Simulation summary

Within MACE-MPA-0 (machine-learned potential), A15 V3Si (Pm-3n) is found to have a volume of 12.7 Å³/atom. Experiment gives V3Si (Pm-3n) a volume of 13.30 Å³/atom (diffraction).
Within DFT-PBEsol, WMoCSi (P3m1, #156) is found to have a phonon-limited resistivity at 300 K of 20.3 μΩ cm.
Within SevenNet-l3i5 (machine-learned potential), ceria (CeO2) (Fm-3m, #225) (+0.75% biaxial strain parallel to (001)) is found to have an energy relative to the unstrained cell of 1.677 meV/atom and a mean in-plane stress, positive in tension of 2.611 GPa.
ordered Si0.5Ge0.5 (P-6m2, #187) (+1.2% biaxial strain parallel to (0001)) was studied in GFN1-xTB (tight binding), where its energy relative to the unstrained cell equals 3.284 meV/atom and its mean in-plane stress, positive in tension equals 1.847 GPa.
Within DFT-PBEsol, wurtzite BP (+3% [0001] uniaxial strain) is found to have a transverse speed of sound in a polycrystal of 7.350 km/s and an elastic Debye temperature of 1050 K. When unstrained BP (sphalerite, F-43m) is measured, the Debye temperature is 980 K (approximate).
OsSi (P2_13, #198) (in the CoSi lattice) was studied in PET-OMAD-S (machine-learned potential) (remark: without LO-TO splitting), where its top optical phonon equals 595 cm-1.
β-LiAl was studied in PBE+D3(BJ), where its volume equals 15.2 Å³/atom.
Al2NP (P-4m2, #115) was studied in PET-OMAD-S (machine-learned potential), where its volume equals 14.8 Å³/atom.
Within DFT (LDA), VWSi4 (Cmmm, #65) is found to have a computed band gap of 0.00 eV.
antifluorite Li2Te (Fm-3m) (at 1.5 GPa) was studied in DFT-PBEsol (remark: without LO-TO splitting), where its top optical phonon equals 329 cm-1.
Within PET-OMAD-S (machine-learned potential), wurtzite CdTe (P63mc) is found to have a lowest optical phonon at the zone centre (negative if imaginary) of 27.24 cm⁻¹.
Within PET-OMat-S (machine-learned potential), LiPt (P-6m2) (remark: without LO-TO splitting) is found to have a top optical phonon of 415 cm-1.